DFT results

BaCaAs2 (P-6m2), -2% uniaxial strain along [1-100] by HSE06 -> unit cell dimension a 4.717 Å, unit-cell parameter c 6.391 Å, crystallographic density D_x 4.352 g/cc, avg. NN distance r_NN 2.848 Å, minimum first-shell distance around As 2.527 Å, maximum distance from As to its first-shell neighbors 2.527 Å
HgP2 (Pna21), +0.75% [001] uniaxial strain by DD-PBE0+SOC -> calculated smallest valence-to-conduction band gap at the same k-point 1.746 eV
AuBSe2 (I-42d) by MACE-MPA-0 (machine-learned potential) -> formation energy from the elements 0.07 eV/atom
HgLiRbTe2 (Cmme) by PBEsol -> formation energy from the elements -0.70 eV/atom
WTaAs2 (Imm2) by LDA -> shear sound speed (polycrystalline) 2.889 km s⁻¹, Debye temperature derived from elastic moduli 379.2 K
Zn3Mg2S2Te3 (R3m) by PET-OMat-S (machine-learned potential) -> G_H 12.02 GPa, Hill-averaged Young's modulus 33.02 GPa, single-crystal elastic constant C11 72.35 GPa, single-crystal elastic constant C12 31.14 GPa, single-crystal elastic constant C13 25.61 GPa, single-crystal elastic constant C33 82.84 GPa
Nb2Ta2GeSi (P4mm) by BEEF-vdW (remark: doubtful: the cell is unstable against strain in DFT) -> single-crystal elastic constant C11 197.1 GPa, single-crystal elastic constant C12 234.3 GPa, single-crystal elastic constant C13 102.2 GPa, single-crystal elastic constant C33 366.5 GPa, single-crystal elastic constant C44 68.09 GPa
nine-layer rhombohedral RuBaO3, sheared by +3.6% between the [1-100] and [11-20] axes by r2SCAN+SOC -> D(E) averaged from about 0.4 eV below to about 0.4 eV above E_F 0.579 states/eV per atom
LaMnSbO6 (P312), -2% biaxial strain in the (10-10) plane by PBEsol+DMFT -> calculated VBM–CBM gap 2.76 eV
Zr3Sr2O8 (C2/m) by rVV10 -> electron effective mass 1.35 m_0
PbSnSr4O8 (C2/m), lattice fixed to that of Sr4TiSnO8 by HSE06 -> calculated VBM–CBM gap 4.04 eV
Zn2Rh3Sb (P-3m1), +3% [11-20] uniaxial strain by BEEF-vdW -> D(E) averaged from about 0.2 eV below to about 0.2 eV above E_F 0.575 states/eV per atom, tension-positive uniaxial stress 4.359 GPa
GeBiSe3 (R-3), lattice fixed to that of SiBiSe3 by rVV10 (remark: without LO-TO splitting) -> top zone-centre optical mode 294 1/cm
Co9TiTa2 (P-3m1), +3% isotropic strain within the (0001) plane by PBEsol -> minimum optical phonon frequency ω_min at the Γ point (imaginary modes negative) 96.22 1/cm
Sr2ZnO3 (Pnma), +2% biaxial strain in the (100) plane, other dimensions held by PBEsol (remark: doubtful: two programs disagree under PBEsol) -> strain energy per atom 7.084 meV atom⁻¹
CrBiO3 (R-3c) by PBEsol (remark: not the ground state) -> formation energy from the elements -1.58 eV/atom
cubic perovskite RbMgCl3 by r²SCAN -> average volume per atom 24.9 Å^3/atom; vs observed: RbMgCl3 (P63/mmc): volume 25.54 Å³/atom (diffraction)
Ba5OSe4 (Immm) by SCAN+rVV10 (remark: doubtful: it includes the strain energy of another functional's geometry) -> formation energy from the elements -2.35 eV/atom
Al3Co2Ta (P4/mmm) by PBEsol+DMFT -> maximum long-time d-shell magnetic moment in the paramagnetic phase 0.197 μB, instantaneous d-shell moment (maximum over sites) 1.318 μB, ratio of the quasiparticle effective mass to the band mass 1.351
VH4O2Cl2 (C2/m) by HSE06 (remark: not the ground state) -> maximum spin magnetic moment on a single atom 2.431 μB
SnRb2F2Cl4 (C2/m) by r²SCAN -> minimum optical phonon frequency ω_min at the Γ point (imaginary modes negative) -41.27 1/cm
Sc3Sb2Se (Immm) by PBEsol -> bulk modulus 77 GPa
NaCdIrH6 (F-43m) by LDA (remark: without LO-TO splitting) -> top zone-centre optical mode 2096 1/cm
PtHfSi (F-43m), -1% [001] uniaxial strain by PET-MAD-S 1.6 (machine-learned potential) -> average volume per atom 18.5 Å^3/atom; vs observed: unstrained PtHfSi (Pnma): volume 15.91 Å³/atom (diffraction)